At the MACE-MPA-0 (machine-learned potential) level, AuInAg (R$\bar{3}$m) (remark: without LO-TO splitting) shows a highest phonon wavenumber at q = 0 (without LO–TO splitting) of 133 cm⁻¹.
At the HSE06 level, hcp hafnium (P6$_3$/mmc) (under biaxial strain of -0.5% in the (10$\bar{1}$0) plane) (remark: without LO-TO splitting) shows a highest phonon wavenumber at q = 0 (without LO–TO splitting) of 97 cm⁻¹.
According to PET-MAD-S 1.6 (machine-learned potential), TaTi2Ru3 (P4/mmm) (remark: without LO-TO splitting) has a highest phonon wavenumber at q = 0 (without LO–TO splitting) of 295 cm⁻¹.
According to PBEsol, delafossite PdCoO$_2$ (+1.5% strain along the [1$\bar{1}$00] axis, no transverse cell relaxation) (remark: without LO-TO splitting) has a highest phonon wavenumber at q = 0 (without LO–TO splitting) of 676 cm⁻¹. Experiment gives unstrained PdCoO2 (delafossite, R-3m) a highest zone-centre phonon of 730 cm⁻¹ (single crystal).
According to r2SCAN, BaLaCu$_2$Bi$_2$ (P$\bar{3}$m1) (remark: without LO-TO splitting) has a highest phonon wavenumber at q = 0 (without LO–TO splitting) of 164 cm⁻¹.
At the LDA level, CaAgTeCl (R$\bar{3}$m) (remark: without LO-TO splitting) shows a highest phonon wavenumber at q = 0 (without LO–TO splitting) of 225 cm⁻¹.
At the r2SCAN level, Cs$_2$KRbAu$_2$P$_2$ (Pm) (at 8 GPa) (remark: without LO-TO splitting) shows a highest phonon wavenumber at q = 0 (without LO–TO splitting) of 358 cm⁻¹.
At the HSE06 level, Ag$_2$Ga$_2$S$_3$Te (C2) (remark: without LO-TO splitting) shows a highest phonon wavenumber at q = 0 (without LO–TO splitting) of 346 cm⁻¹.
At the HSEsol+SOC level, BaLa2SnO6 (R3) (on the lattice of SrLa2SnO6) (remark: without LO-TO splitting) shows a highest phonon wavenumber at q = 0 (without LO–TO splitting) of 640 cm⁻¹.
According to HSE06, HfTaNi$_4$Si$_4$ (Cmmm) (at 15 GPa) (remark: without LO-TO splitting) has a highest phonon wavenumber at q = 0 (without LO–TO splitting) of 597 cm⁻¹.
At the r2SCAN level, Ge (germanium) (P4$_2$/mnm) (remark: without LO-TO splitting) shows a highest phonon wavenumber at q = 0 (without LO–TO splitting) of 295 cm⁻¹. In experiments on Ge (diamond cubic, Fd-3m), the highest zone-centre phonon is 300.5 cm⁻¹ (300 K, micro-Raman spectroscopy).
At the PBEsol level, HgZnSi$_2$P$_4$ (I$\bar{4}$) (remark: without LO-TO splitting) shows a highest phonon wavenumber at q = 0 (without LO–TO splitting) of 488 cm⁻¹.